DFT results

PBEsol+D3(BJ) gives tetragonal U2W (space group I4/mmm) a DOS near EF (about ±0.2 eV) of 2.133 states/eV per atom and a mean Fermi velocity ⟨vF⟩ of 2.388 10⁵ m/s. WC predicts that tetragonal Y3Zn2Ga (110) (space group P4/mmm) (5.0 Å thick layer) has a DOS near EF (about ±0.2 eV) of 1.351 states/eV per atom. MS1 gives a (001)-oriented slab of Ni5SnAs2 (thickness: approx. 11 Å, indexing: ordered cell) a DOS near EF (about ±0.2 eV) of 0.609 states/eV per atom. HISS gives the (10-10) surface of Mn3Cu4Ge2 (space group P-62m) (17.9 Å film) a DOS near EF (about ±0.2 eV) of 0.252 states/eV per atom, a DOS spin polarization near EF of -22.80 % and a largest on-site spin moment of 4.399 Bohr magnetons. DFT (LDA) predicts that cubic MgYNiCu (110) (space group F-43m) (11.4 Å thick layer) has a DOS near EF (about ±0.2 eV) of 0.701 states/eV per atom. SG4 predicts that monoclinic V2TaNb2C5 (110) (space group C2/m) (11.6 Å thick layer) has a DOS near EF (about ±0.2 eV) of 0.430 states/eV per atom. HISS predicts that tetragonal ScHfCo2 (space group P4/mmm) has a DOS near EF (about ±0.2 eV) of 0.284 states/eV per atom, a DOS spin polarization near EF of 59.93 % and a largest on-site spin moment of 1.523 Bohr magnetons. DFT-r2SCAN gives orthorhombic Pd6AuZn2 (001) (space group Fmmm) (12.0 Å thick layer) a DOS near EF (about ±0.2 eV) of 0.547 states/eV per atom. PBEsol+SOC gives UPtAl (space group P-62m) a DOS near EF (about ±0.2 eV) of 1.625 states/eV per atom, a largest on-site spin moment of 1.541 Bohr magnetons and a maximum absolute site-resolved orbital moment m_orb of 1.875 Bohr magnetons. When it is measured, the ordered moment is 1.16 μB (for U, 2 K, polarized neutron diffraction). DFT-HSE06 gives tetragonal YCu2Si2 (space group I4/mmm) a DOS near EF (about ±0.2 eV) of 0.187 states/eV per atom. DFT-HSE06 predicts that a (10-10) film of Ba2LaAg6 (about 7 Å thick ({11-20} on the underlying hexagonal axes), with Au for the outermost Ag) (remark: doubtful) has a DOS near EF (about ±0.2 eV) of 0.566 states/eV per atom. DFT-HSE06 predicts that cubic BaCaAu2 (110) (space group Fm-3m) (10.7 Å thick layer) (remark: doubtful) has a DOS near EF (about ±0.2 eV) of 0.444 states/eV per atom. vdW-DF-C09 predicts that the (010) surface of W4Mo4Cr (space group Fmmm) (4.7 Å film) has a DOS near EF (about ±0.2 eV) of 0.984 states/eV per atom. rVV10 gives tetragonal YZnSn2 (space group P4/nmm) a DOS near EF (about ±0.2 eV) of 0.416 states/eV per atom. DFT-r2SCAN gives orthorhombic Y3IrO (100) (space group Cmcm) (5.5 Å thick layer) a DOS near EF (about ±0.2 eV) of 0.783 states/eV per atom. DFT-HSE06 predicts that rhombohedral Co2ZnSn4 (10-11) (space group R-3m) (3.6 Å thick layer) (remark: doubtful) has a DOS near EF (about ±0.2 eV) of 0.443 states/eV per atom. DFT-r2SCAN gives rhombohedral Sc2BiS (11-20) (space group R-3m) (3.8 Å thick layer) a DOS near EF (about ±0.2 eV) of 0.724 states/eV per atom. HISS predicts that a (100)-oriented slab of Ti7Nb3 (thickness: approx. 13 Å, indexing: ordered cell) has a DOS near EF (about ±0.2 eV) of 0.910 states/eV per atom. DFT-r2SCAN gives rhombohedral TiSe2 (space group R-3m) a DOS near EF (about ±0.2 eV) of 0.215 states/eV per atom and a mean Fermi velocity ⟨vF⟩ of 3.549 10⁵ m/s. r2SCAN+rVV10 predicts that the (10-10) surface of Y2MnGa3 (space group P63/mmc) (14.3 Å film) has a DOS near EF (about ±0.2 eV) of 0.486 states/eV per atom, a DOS spin polarization near EF of 3.13 % and a largest on-site spin moment of 3.869 Bohr magnetons. DFT-r2SCAN predicts that monoclinic MgLa2Pt2Al3 (010) (space group Cm) (6.5 Å thick layer) has a DOS near EF (about ±0.2 eV) of 0.682 states/eV per atom. DFT-r2SCAN gives tetragonal V6Ga2C (101) (space group I4/mmm) (17.6 Å thick layer) a DOS near EF (about ±0.2 eV) of 0.771 states/eV per atom. DFT-PBEsol predicts that the (100) surface of HfNiGe2 (space group P4/nmm) (9.5 Å film) has a DOS near EF (about ±0.2 eV) of 0.617 states/eV per atom. SOGGA gives Heusler TiPd2Al (110) (6.6 Å thick layer) (remark: doubtful) a DOS near EF (about ±0.2 eV) of 0.652 states/eV per atom. r2SCAN+SOC gives the (101) surface of ZrAu (space group P4/nmm) (12.2 Å film) a DOS near EF (about ±0.2 eV) of 0.696 states/eV per atom. DFT-r2SCAN gives TiCuB (space group Cmcm) a DOS near EF (about ±0.2 eV) of 0.340 states/eV per atom. DFT-r2SCAN predicts that a freestanding sheet of monoclinic V2CrS6 (space group C2/m) (layer number N = 1) has a DOS near EF (about ±0.2 eV) of 0.444 states/eV per atom, a DOS spin polarization near EF of 85.66 % and a largest on-site spin moment of 2.595 Bohr magnetons. DFT-r2SCAN predicts that the (110) surface of Mg3La4Ge (space group P4/mmm) (5.6 Å film) has a DOS near EF (about ±0.2 eV) of 1.084 states/eV per atom. DFT (LDA) gives rhombohedral La2RuSi (space group R3m) a DOS near EF (about ±0.2 eV) of 1.020 states/eV per atom and a mean Fermi velocity ⟨vF⟩ of 2.174 10⁵ m/s. HSEsol gives monoclinic FePt3Ga (010) (space group C2/c) (14.5 Å thick layer) a DOS near EF (about ±0.2 eV) of 0.349 states/eV per atom, a DOS spin polarization near EF of -24.80 % and a largest on-site spin moment of 3.681 Bohr magnetons. DFT-HSE06 predicts that the (111) surface of Fe2Rh6B (space group Fm-3m) (8.9 Å film) has a DOS near EF (about ±0.2 eV) of 0.393 states/eV per atom, a DOS spin polarization near EF of 0.73 % and a largest on-site spin moment of 3.800 Bohr magnetons. BEEF-vdW predicts that tetragonal Hf4VN4 (100) (space group I4/m) (13.8 Å thick layer) has a DOS near EF (about ±0.2 eV) of 0.467 states/eV per atom.